## orthorhombic BeZnS2 (Pmn2_1, no. 31)
TPSSh results
theoretical band gap: 3.7 eV

## infinite-layer CaCuO2, uniaxial strain ∥ [100]: +1%
MS-PBEl results
theoretical band gap: 0.0 eV
expt.: unstrained CaCuO2 (P4/mmm): band gap 1.5 eV

## rhombohedral TeSeO6 (R-3, no. 148), uniaxial strain ∥ [0001]: -1.2%
rev-vdW-DF2 results
theoretical band gap: 0.7 eV

## monoclinic Ni4LiCu (P2/m, no. 10)
PBEsol+SOC results
theoretical band gap: 0.0 eV

## hexagonal NaAcSbH (P-6m2, no. 187), uniaxial strain ∥ [0001]: +1%
PBEsol results
theoretical band gap: 0.7 eV

## hexagonal PbZnSSe (P6_3mc, no. 186)
HSE06 results
theoretical band gap: 1.8 eV

## CuAgZn2 (Fm-3m), on the lattice of PdAgZn2
revTPSS results
theoretical band gap: 0.0 eV

## cubic SrLu2O4 (Fd-3m, no. 227)
TASK results
theoretical band gap: 5.5 eV

## monoclinic ordered Mg0.5Hg0.5SnAsP (C2, no. 5)
LDA results
theoretical band gap: 0.2 eV

## cubic CaZrF6 (Fm-3m)
rMS-RPBEl results
theoretical band gap: 7.2 eV

## monoclinic SnC2O4 (C2/c, no. 15)
HSE06 results
theoretical band gap: 3.8 eV

## trigonal AlSCl (P3m1, no. 156), uniaxial strain ∥ [1-100]: +0.5%
TASK results
theoretical band gap: 5.2 eV

## tetragonal WRhPtNi (I-4m2, no. 119)
HSE06 results
theoretical band gap: 0.0 eV

## tetragonal ScZnAsO (P4/nmm, no. 129)
MN12-L results
theoretical band gap: 0.7 eV

## tetragonal ordered HfSi0.75Ge0.25S (I-42m, no. 121)
LDA results
theoretical band gap: 0.0 eV

## Pd8Au2AlIn (P-1)
r²SCAN results
theoretical band gap: 0.0 eV

## monoclinic In2Al2N3As (Cm, no. 8), using the In2Al2N3P cell parameters
HISS+SOC results
theoretical band gap: 0.4 eV

## monoclinic Y2Co2RhGe (C2/m, no. 12)
LDA (VWN) results
theoretical band gap: 0.0 eV

## trigonal ordered TiS1.25Te0.75 (P3m1, no. 156)
HSE06 results
theoretical band gap: 0.0 eV

## Zr3Te5Se (R3), on the lattice of Pt3Te5Se
r2SCAN+D3(BJ) results
theoretical band gap: 0.0 eV

## monoclinic ordered W0.5Mo0.5Se2 (Cm, no. 8)
optB88-vdW results
theoretical band gap: 1.0 eV
expt.: W0.5Mo0.5Se2 (monolayer, P63/mmc): optical gap 1.57 eV (monolayer, 300 K, photoluminescence)

## monoclinic TaSe2H (Cm, no. 8)
LDA results
theoretical band gap: 1.6 eV

## tetragonal AgAlSiS4 (I-4, no. 82), -0.5% (001) biaxial strain
LDA results
theoretical band gap: 2.8 eV

## monoclinic CoV2S6 (C2/m, no. 12)
rev-vdW-DF2 results
theoretical band gap: 0.0 eV

## tetragonal MoCo (P4/mmm, no. 123)
r2SCAN+rVV10 results
theoretical band gap: 0.0 eV

## rhombohedral Ru (R-3m, no. 166)
SOGGA results
theoretical band gap: 0.0 eV
expt.: Ru (P63/mmc): band gap 0 eV (a metal, no gap)

## tetragonal ordered Zr0.2Ti0.8C (I4/m, no. 87)
HSE06 results
theoretical band gap: 0.0 eV

## trigonal VNbCSn (P-3m1, no. 164)
PBEsol results
theoretical band gap: 0.0 eV

## MgCu2VTe4 (I-42m), on the lattice of MgCu2SnTe4
optB88-vdW results
theoretical band gap: 0.0 eV

## TiPtAl (P63/mmc), -1.2% uniaxial strain along [11-20]
r2SCAN+SOC results
theoretical band gap: 0.0 eV

## monoclinic RbNaZnO2 (C2/m, no. 12)
AK13 results
theoretical band gap: 3.5 eV

## monoclinic PtPbS2Se (C2/m, no. 12)
TASK results
remark: doubtful: the gap is so narrow that the bands may be crossed or inverted
theoretical band gap: 0.1 eV